Computed values

Formula, Space group, System, Theory, V/N [Å^3/atom], experiment
PdPt2NiSi4, Pm, at 8 GPa, DFT (LDA), 13.4, -
Al4MgZnS8, F-43m, -, DFT (PBEsol), 18.2, -
In2GaAl2Sb5, Cm, -, DFT (r2SCAN), 31.5, -
tetragonal SrRuO3, I4/mcm, +1% uniaxial strain along [110], DFT (PBE), 12.5, unstrained SrRuO3 (Pnma): volume = 12.08 Å³/atom (diffraction)
SrHfS3, Pm-3m, -, LAK, 24.8, -
NiPtAg2Cu4, P4/mmm, +1.2% biaxial strain in the (001) plane, DFT (PBEsol), 13.1, -
ordered Sn0.5Si0.5O2, C2, -, SevenNet-l3i5 (machine-learned potential), 19.2, -
ordered Sn0.1Ge0.9, R3m, -2.4% uniaxial strain along [1-100], DFT (PBEsol), 23.7, -
Sc5N3P2, R-3m, -, PET-OMat-S (machine-learned potential), 14.0, -
RbLiTe2, P63/mmc, at 1.5 GPa, DFT (PBE), 35.5, -
Sc5SbSe2Te7, P3m1, -, r2SCAN+rVV10, 29.0, -
Ag, R-3m, -, GFN1-xTB (tight binding), 18.9, Ag (Fm-3m): volume = 16.87 Å³/atom (diffraction)
ordered Ga0.25Al0.75As, Pmm2, -, DFT (PBEsol), 22.0, -
Ta2NbN3, P-3m1, -, DFT (PBEsol), 10.6, -
Co4GaGe3, Pmc21, at 6 GPa, PET-OMat-S (machine-learned potential), 12.8, -
B2Nb2SO7, Cm, -3% biaxial strain in the (010) plane, DFT (PBE), 10.0, -
WMoSTe3, Imm2, -, DFT (LDA), 22.8, -
MnVAsP, P3m1, at 1.5 GPa, DFT (PBEsol), 13.3, -
TaV2C3, P-6m2, -, SevenNet-l3i5 (machine-learned potential), 11.7, -
SnGe4Te5, Cm, -, DFT (PBEsol), 27.1, -
Cu2CdSiSe4, I-4, -, PET-MAD-S 1.6 (machine-learned potential), 22.5, -
NbV4Si3, I4/mcm, +3.6% biaxial strain in the (001) plane, DFT (PBEsol), 14.1, -
Sc4SeTe5, Cm, -, PBE+D3(BJ), 26.7, -
InP, I4/mcm, -, PET-OMat-S (machine-learned potential), 21.5, InP (F-43m): volume = 25.03 Å³/atom (diffraction)
chalcopyrite ZnSiAs2, I-42d, -, PET-OMat-S (machine-learned potential), 22.2, -
KYF4, R-3m, -, PET-MAD-S 1.6 (machine-learned potential), 15.9, "KYF4 (P32): volume = 16.39 Å³/atom (293 K, diffraction)"
ScInS2Se, P2/m, -, MACE-MPA-0 (machine-learned potential), 23.4, -
AuIn4, Ccce, -2% biaxial strain in the (010) plane, PET-MAD-S 1.6 (machine-learned potential), 24.1, -
TiAl, P4/nmm, -, DFT (PBE), 16.5, -
HgZnSeTe, R3m, -, DFT (LDA), 27.2, -
RuNiGe2, Pmc21, -, DFT (PBEsol), 13.8, -
In2O3, R3m, -, DFT (r2SCAN), 13.4, In2O3 (R-3c): volume = 12.61 Å³/atom (diffraction)